At the PBE level, antifluorite Rb2O (Fm-3m) shows a volume of 27.3 Å³ per atom. As measured, it has a volume of 25.52 Å³/atom (diffraction).

According to PBEsol+D3(BJ), InGaTe2 (P4/mmm) has a volume of 25.7 Å³ per atom.

At the MACE-MPA-0 (machine-learned potential) level, tetragonal barium calcium titanium oxide (BaCaTi2O6) (P4mm, no. 99) ((001) in-plane biaxial strain of -2%) shows a volume of 13.7 Å³ per atom.

According to PBEsol, Ca2AgGe (Amm2) has a volume of 24.8 Å³ per atom.

According to PBEsol, trigonal MgZnSSe (P3m1, no. 156) has a volume of 22.5 Å³ per atom.

According to PET-OMat-S (machine-learned potential), gamma-tin(IV) nitride has a volume of 13.6 Å³ per atom.

According to MACE-MPA-0 (machine-learned potential), cubic zinc cadmium oxide (ZnCd3O4) (P-43m, no. 215) ([001] axis strained uniaxially by +0.75%) has a volume of 15.7 Å³ per atom.

According to LDA, monoclinic iron sulfarsenide (P2_1/c, no. 14) ((100) in-plane biaxial strain of -3%) (remark: doubtful) has a volume of 13.1 Å³ per atom. Experiment gives unstrained FeAsS (P21/c) a volume of 14.62 Å³/atom (diffraction).